When GaSeCl [Pca21] is calculated with HSE06+D3, the computed Eg (direct) is 3.97 eV, the mass per unit volume is 4.06 g/cm^3 and the decomposition energy (negative if stable) is 12 meV/atom. In the lab, GaSeCl (phase not stated) shows a density of 3.54 g/cm³. When NaCa4 [P63/mmc] is calculated with r²SCAN, the largest site-resolved magnetic moment is 0.07 μB, the saturation magnetisation μ_0M_s is 0.00 T and the absolute value of the spin polarization at EF is 0.0 %. When CdCl [C2/m] is calculated with r²SCAN+rVV10, the atomic volume is 25 Å3/atom. When sodium zinc pyrophosphate [P42/mnm] is calculated with r²SCAN, the formation enthalpy is -2.3 eV atom⁻¹. We ran optB86b-vdW on ordered BiBr0.5Cl0.5 [Cm] and found that its decomposition energy (negative if stable) is 32 meV/atom. When cubic cesium potassium antimonide is calculated with r²SCAN+rVV10 (remark: without LO-TO splitting), the ω_max(Γ) is 114 cm^-1. When Ge2SiH [P-1] is calculated with r²SCAN+rVV10, the atomic volume is 18 Å3/atom. When TmIr3B2 [P6/mmm] is calculated with r²SCAN, quasi-harmonic to first order, the mean linear thermal expansion coefficient at 300 K from r2SCAN is 9.4 ppm/K, the linear thermal expansivity α averaged from 300 K to 1000 K using the r2SCAN meta-GGA is 10.3 ppm/K, the Grüneisen γ (300 K, r²SCAN) is 2.72 and the constant-volume thermal pressure coefficient at 300 K from the r2SCAN functional is 7.42 MPa/K. We ran r²SCAN on LiSbTeO6 [P312] and found that its net magnetic moment μ is 0.0 μB per atom. We ran r²SCAN on silver indium sulfide [R-3m] and found that its mass per unit volume is 5.97 g/cm^3, its decomposition energy (negative if stable) is 44 meV/atom and its cohesive energy of the solid is 3.33 eV atom⁻¹. Measurements on AgInS2 (laforetite, I-42d) find a density of 4.92 g/cm³ (given as specific gravity). We ran r²SCAN+rVV10 on TlGaS3 [Cmc21] and found that its average in-plane electron effective mass is 0.22 mₑ. When CaCu2Al2 [I4/mmm] is calculated with r²SCAN, the formation enthalpy is -0.3 eV atom⁻¹. When LuIrC2 [Amm2] is calculated with a learned potential, at 300 K with vibrations, on a structure that the potential relaxed and DFT didn't, the MLIP atomic volume at 300 K with phonon contributions is 12.81 Å3/atom. When iron tetraphosphide [C2/c] is calculated with r²SCAN, the computed Eg (direct) is 1.19 eV. When FeP4 (monoclinic, P21/c) is measured, the band gap is 0.32 eV (300 K, thermal gap, twice the resistivity activation energy, resistivity vs temperature). When SbAsO2F2 [P-1] is calculated with r²SCAN+D4, the mass per unit volume is 4.76 g/cm^3 and the decomposition energy (negative if stable) is 31 meV/atom. When sodium bismuth titanate [R3] is calculated with HSE06, the computed Eg (direct) is 4.14 eV and the computed fundamental gap including spin–orbit effects is 3.76 eV. Experiment gives Bi0.5Na0.5TiO3 (rhombohedral perovskite, R3c) a band gap of 3.07 eV (powder, UV-vis absorption). Experiment gives Na0.5Bi0.5TiO3 (alloy, R3c) an optical gap of 3.03 eV (ceramic, UV-visible). We ran PET-OMAD, harmonic (on a structure that the potential relaxed and DFT didn't) on Ti2MoH2 [I4/mmm] (element: Mo) and found that its wavenumber of the lowest-lying q = 0 optical phonon computed with an ML potential (negative for an unstable mode) is 175 cm^-1, its highest Γ-point phonon frequency without LO-TO splitting (machine-learning potential) is 1288 cm^-1, its lowest phonon frequency at cell-doubling wavevectors from a machine-learning potential (negative if imaginary) is 105 cm^-1, its most negative phonon frequency (MLIP, 0 if no imaginary modes) is 0 cm^-1, its MLIP maximum phonon frequency is 1301 cm^-1 and its average phonon frequency from a machine-learning interatomic potential is 605 cm^-1. We ran r²SCAN on SmCuGe [P63/mmc] and found that its atomic volume is 20 Å3/atom. We ran HSE06 on potassium tungstate [C2/m] and found that its computed VBM–CBM gap is 6.2 eV. When NaAuTe [Pnma] is calculated with r²SCAN (remark: without LO-TO splitting), the ω_max(Γ) is 199 cm^-1. When YZnSiN3 [Cc] (temperature: 300) is calculated with Boltzmann equation in PET-MAD, on a structure that the potential relaxed and DFT didn't, the proportion of lattice thermal conductivity due to interband phonon tunnelling at 300 K (Boltzmann transport, machine-learned interatomic potential) is 3 %, the four-phonon scattering rate normalized to the total rate for heat-carrying phonons at 300 K (BTE with MLP force constants) is 4 % and the MLIP-BTE mean free path Λ50 at 50% thermal conductivity accumulation at 300 K is 71.2 nm. When antimony phosphate [P21/m] is calculated with r²SCAN, the computed VBM–CBM gap is 4.7 eV. When K3BN2 [P42/mnm] is calculated with r²SCAN+rVV10, the atomic volume is 19 Å3/atom. We ran r²SCAN+rVV10 on K2Ga6Se7 [P-6] and found that its mass per unit volume is 4.10 g/cm^3 and its cohesive energy of the solid is 3.45 eV atom⁻¹. When infinite-layer SrFeO2 [P4/mmm] is calculated with r²SCAN, the electron density-of-states effective mass is 0.51 mₑ, the lightest principal electron mass is 0.16 mₑ, the m*e along the heaviest axis is 0.95 mₑ, the CB to CB+1 separation ΔE at the CBM k-point is 1.29 eV, the hole DOS mass is 5.46 mₑ and the minimum eigenvalue of the hole effective-mass tensor is 0.54 mₑ. When Th2ReN3 [Immm] is calculated with r²SCAN+rVV10, the net magnetic moment μ is 0.0 μB per atom. When gallium phosphate [P21/c] is calculated with r²SCAN, the formation enthalpy is -2.3 eV atom⁻¹. Measurements on GaPO4 (trigonal, P3121) find a formation enthalpy of -1413 kJ/mol. We ran r²SCAN on RbCdF3 [Pm-3m] and found that its ε_inf is 2.31. We ran LDA on Be2SiS4 [I-42m] (compare: mixture) and found that its LDA equilibrium volume is 16.15 Å3/atom and its energy of formation ΔEf (DFT-LDA) is -0.915 eV atom⁻¹. We ran anisotropic Eliashberg theory in PBEsol on Mg3Pt2Hg [P4/mmm] and found that its superconducting transition temperature from anisotropic Eliashberg theory is 0.0 K. We ran rev-vdW-DF2 on AcSbTe [I4/mmm] and found that its computed VBM–CBM gap is 0.0 eV. We ran r²SCAN on Sn2OS [P4/nmm] and found that its electron band mass is 0.38 mₑ.